Q: What does r²SCAN give for Mn3Fe2RuNi3Ga3 [Imm2, orthorhombic]?
A: The density is 8.765 g/cm³, the mean distance to the nearest neighbour is 2.475 Å, the lattice constant a is 4.086 Å, the lattice constant b is 12.25 Å, the lattice constant c is 5.775 Å and the mean distance from Ru to its 8 nearest neighbours is 2.547 Å.

When WO2 (P21/c) is measured, the density is 10.82 g/cm³ (δ, theoretical (X-ray) density) and a = 5.575, b = 4.9, c = 5.663 Å (polycrystal, powder X-ray diffraction, on the paper's own axes).
Q: What does r²SCAN give for tungsten dioxide (WO2) [P2_1/c, monoclinic]?
A: The density is 12.02 g/cm³, the mean distance to the nearest neighbour is 2.024 Å, the lattice constant a is 4.798 Å, the lattice constant b is 4.524 Å, the lattice constant c is 5.705 Å and the β of the conventional cell is 105.7 °.

Task: estimate the r²SCAN result for Na2AgAsTe4 [I-4, tetragonal].
Answer: density 4.648 g/cm³, mean distance to the nearest neighbour 2.795 Å, lattice constant a 7.999 Å, lattice constant c 8.254 Å and mean distance from the Te site to its first shell of neighbours 2.594 Å

Q: What does r²SCAN give for Cd2Mg4SOTe4 [C2, monoclinic]?
A: The density is 4.386 g/cm³, the mean distance to the nearest neighbour is 2.487 Å, the lattice constant a is 6.161 Å, the lattice constant b is 17.56 Å, the lattice constant c is 6.164 Å and the β of the conventional cell is 90.92 °.

Measurements on Mn3GaN (Pm-3m) find a = 3.885 Å (cubic, 298 K).
Task: estimate the r²SCAN result for manganese gallium nitride (Mn3GaN) [Pm-3m, cubic].
Answer: density 6.502 g/cm³, mean distance to the nearest neighbour 2.160 Å, lattice constant a 3.989 Å and mean distance from the Ga site to its 12 nearest neighbours 2.821 Å

Q: What does r2SCAN+D3(BJ) give for Cr3S2 [I4/mmm]?
A: The density is 5.411 g/cm³, the mean distance to the nearest neighbour is 2.357 Å, the lattice constant a is 2.947 Å, the lattice constant c is 15.56 Å and the mean distance from the Cr site to its first shell of neighbours is 2.573 Å.

Task: estimate the r2SCAN+rVV10 result for CaCsSCl [R3m].
Answer: density 3.299 g/cm³, mean distance to the nearest neighbour 2.960 Å, lattice constant a 4.188 Å, lattice constant c 23.91 Å and mean distance from the Cs site to its 3 nearest neighbours 3.374 Å

Task: estimate the HSE result for Ga3AlP3Sb [R3m, rhombohedral].
Answer: density 4.178 g/cm³, mean distance to the nearest neighbour 2.421 Å, lattice constant a 7.972 Å, lattice constant c 9.767 Å and mean distance from Ga to its 4 nearest neighbours 2.444 Å

Q: What does r²SCAN give for Mg3ZnO4 [I-42m]?
A: The density is 3.554 g/cm³, the mean distance to the nearest neighbour is 1.969 Å, the lattice constant a is 4.556 Å, the lattice constant c is 9.108 Å and the mean distance from the Mg site to its 4 nearest neighbours is 1.966 Å.

Task: estimate the HSE result for Sr2AlVO6 [Fm-3m, cubic].
Answer: density 5.330 g/cm³, mean distance to the nearest neighbour 2.038 Å, lattice constant a 7.578 Å and mean distance from the V site to its 6 nearest neighbours 1.871 Å

Q: What does HSE give for MgHg3S4 [P3m1]?
A: The density is 6.225 g/cm³, the mean distance to the nearest neighbour is 2.523 Å, the lattice constant a is 4.152 Å, the lattice constant c is 13.48 Å and the mean distance from the Hg site to its 4 nearest neighbours is 2.556 Å.

Q: What does r²SCAN give for L12 NbRu3 (uniaxial [001] strain of +2%)?
A: The density is 11.27 g/cm³, the mean distance to the nearest neighbour is 2.718 Å, the shortest distance from Ru to its first shell of neighbours is 2.718 Å, the longest distance from Ru to its first shell of neighbours is 2.756 Å and the mean transverse strain is -0.702 %.

Task: estimate the r²SCAN result for Cd2HgSeTe2 [Imm2, orthorhombic].
Answer: density 6.331 g/cm³, mean distance to the nearest neighbour 2.761 Å, lattice constant a 4.565 Å, lattice constant b 4.566 Å, lattice constant c 19.12 Å and mean distance from the Hg site to its 4 nearest neighbours 2.772 Å

Q: What does GGA-PBEsol give for MgLaCo2P2 [P-3m1, trigonal]?
A: The density is 6.213 g/cm³, the mean distance to the nearest neighbour is 2.418 Å, the lattice constant a is 3.973 Å, the lattice constant c is 6.708 Å and the mean distance from the Co site to its 7 nearest neighbours is 2.384 Å.

Q: What does r²SCAN give for Ti2VCN2 [Imm2]?
A: The density is 5.517 g/cm³, the mean distance to the nearest neighbour is 2.077 Å, the lattice constant a is 2.979 Å, the lattice constant b is 4.214 Å, the lattice constant c is 8.952 Å and the mean distance from the V site to its 6 nearest neighbours is 2.105 Å.

Task: estimate the r²SCAN result for indium tantalate (InTaO4) [C2/m, monoclinic].
Answer: density 7.006 g/cm³, mean distance to the nearest neighbour 1.912 Å, lattice constant a 10.08 Å, lattice constant b 9.220 Å, lattice constant c 8.015 Å and β of the conventional cell 113.7 °

Q: What does GGA-PBEsol give for dipotassium diselenide (KSe) [Cmce, orthorhombic]?
A: The density is 2.925 g/cm³, the mean distance to the nearest neighbour is 2.825 Å, the lattice constant a is 8.754 Å, the lattice constant b is 9.172 Å, the lattice constant c is 6.679 Å and the mean distance from the K site to its 6 nearest neighbours is 3.300 Å.

Q: What does r²SCAN give for LuAl [Pm-3m] (+1.6% uniaxial strain along [001])?
A: The density is 7.849 g/cm³, the mean distance to the nearest neighbour is 3.028 Å, the shortest distance from Al to its first shell of neighbours is 3.028 Å, the longest distance from Al to its first shell of neighbours is 3.028 Å and the mean transverse strain is -0.645 %.

Experimentally, MgCu2SiSe4 (phase not stated) has a density of 4.676 g/cm³ (single crystal, orthorhombic, calculated from X-ray cell).
Task: estimate the r²SCAN result for MgCu2SiSe4 [I-42m, tetragonal].
Answer: density 4.689 g/cm³, mean distance to the nearest neighbour 2.366 Å, lattice constant a 5.681 Å, lattice constant c 10.87 Å and mean distance from the Mg site to its 4 nearest neighbours 2.591 Å

Task: estimate the r²SCAN result for Ti4Cr [I4/m, tetragonal].
Answer: density 5.056 g/cm³, mean distance to the nearest neighbour 2.566 Å, lattice constant a 7.188 Å, lattice constant c 3.095 Å and mean distance from the Cr site to its 8 nearest neighbours 2.566 Å

Task: estimate the r²SCAN result for Cd3SeTe2 [C2/c, monoclinic].
Answer: density 6.950 g/cm³, mean distance to the nearest neighbour 2.878 Å, lattice constant a 7.312 Å, lattice constant b 12.80 Å, lattice constant c 7.290 Å and β of the conventional cell 109.9 °

In experiments on BAs (F-43m), the density is 5.22 g/cm³.
Q: What does r²SCAN give for boron arsenide (BAs) [R-3m, rhombohedral]?
A: The density is 5.130 g/cm³, the mean distance to the nearest neighbour is 1.913 Å, the lattice constant a is 3.397 Å, the lattice constant c is 16.66 Å and the mean distance from the As site to its 4 nearest neighbours is 2.167 Å.

Q: What does r²SCAN give for La2AlSi2 [Immm, orthorhombic]?
A: The density is 5.083 g/cm³, the mean distance to the nearest neighbour is 2.781 Å, the lattice constant a is 4.258 Å, the lattice constant b is 5.804 Å, the lattice constant c is 9.543 Å and the mean distance from the La site to its 15 nearest neighbours is 3.461 Å.

Q: What does r²SCAN give for WPdCu [Cmcm, orthorhombic]?
A: The density is 14.06 g/cm³, the mean distance to the nearest neighbour is 2.631 Å, the lattice constant a is 2.676 Å, the lattice constant b is 14.14 Å, the lattice constant c is 4.418 Å and the mean distance from the Cu site to its 12 nearest neighbours is 2.676 Å.